DFT (PBEsol) predicts that CdThF6 (Fm-3m) has a bulk modulus of 65 GPa.
DFT (PBEsol) predicts that Be2PN3 (Cmc2_1) has a bulk modulus of 226 GPa.
r2SCAN meta-GGA predicts that iron diantimonide (Pnnm) has a bulk modulus of 113 GPa. As measured, FeSb2 (Pnnm) has a bulk modulus of 84 GPa (orthorhombic marcasite-type, high-pressure compression experiment).
MACE-MPA-0 (machine-learned potential) predicts that GaAlPSb (I2_12_12_1) has a bulk modulus of 66 GPa.
DFT (PBEsol) gives SrLaPt2Zn2 (P-3m1) a bulk modulus of 72 GPa.
DFT (PBEsol) predicts that Ag3TiRh4 (P4/mmm) has a bulk modulus of 192 GPa.
PET-OMat-S (machine-learned potential) predicts that NbW2AlN4 (P3m1) (remark: doubtful: the cell is unstable against strain in DFT) has a bulk modulus of 237 GPa.
SOGGA predicts that Ba3Se2Te (P-3m1) has a bulk modulus of 38 GPa.
r2SCAN meta-GGA gives ScCoSi (P4/nmm) a bulk modulus of 127 GPa.
DFT (PBEsol) predicts that SnPbScI7 (Cm) has a bulk modulus of 13 GPa.
DFT (PBEsol) gives ScAl5N6 (P-4m2) a bulk modulus of 190 GPa.
PET-MAD-S 1.6 (machine-learned potential) gives Pb4CdSnSe6 (P-3m1) a bulk modulus of 50 GPa.